First-principles data

| formula | space group | system | method | remark | ionisation energy [eV] | expt. |
|---|---|---|---|---|---|---|
| ordered AlTe0.5Se0.5 | - | ultrathin sheet | PBE0@PBE | doubtful | 5.92 | - |
| rhombohedral YAlO3 | #167 | (11-20) surface plane, 5.3 Å slab | PBE | - | 6.23 | - |
| monoclinic Sc3In2AlN6 | #12 | (100) surface plane, 9.5 Å slab | PBEsol | - | 4.09 | - |
| monoclinic In2Ga2Se3Te | #6 | ultrathin sheet, 2-layer-thick film | HSE06@PBE | doubtful | 5.60 | - |
| monoclinic SiO2 | #9 | (010) surface plane, 13.2 Å slab | PBE | - | 6.53 | SiO2 (amorphous): ionisation energy 9.4 eV |
| rhombohedral PtSnMoSe6 | #146 | ultrathin sheet, 2-layer-thick film | r²SCAN+rVV10 | doubtful: the cells may differ in a second way, such as a distortion that only some of them made, so their differences needn't come from the stated change | 5.65 | - |
| trigonal ordered GaTe0.5Se0.5 | #156 | ultrathin sheet, 4-layer-thick film | r²SCAN+D3(BJ) | - | 4.93 | - |
| SnSi2 | P3m1 | (11-20) surface, 8.3 Å film, hydrogen-capped | HSE06 | - | 5.07 | - |
| monoclinic TiGe2O6 | #15 | (001) surface plane, 7.9 Å slab | HSE06 | doubtful: the result may have an error that comes from the set-up or the analysis | 7.65 | - |
| rhombohedral MgS2 | #166 | (11-20) surface plane, 9.8 Å slab | r²SCAN | - | 5.18 | - |
| scotlandite (PbSO3) | - | (010) surface plane, 10.6 Å slab | PBEsol | - | 6.12 | - |
| orthorhombic Sc4AlInN6 | #65 | (010) surface plane, 20.2 Å slab | RPBE | - | 3.64 | - |
| WS2 | P63/mmc | sheet, 1 layer | r²SCAN+rVV10 | - | 5.94 | WS2 (R3m): ionisation energy 5.74 eV (film, 1 layer) |
| monoclinic Ga2O3 | - | (100) surface plane, 6.0 Å slab | PBEsol | - | 7.10 | - |
| diamond cubic Si | Fd-3m | (111) surface, 12.6 Å film, hydrogen-capped | HSE06 | - | 5.17 | - |
| monoclinic ordered Al0.5Ga0.5As | #8 | (010) surface plane, 4.0 Å slab | LDA | - | 5.84 | - |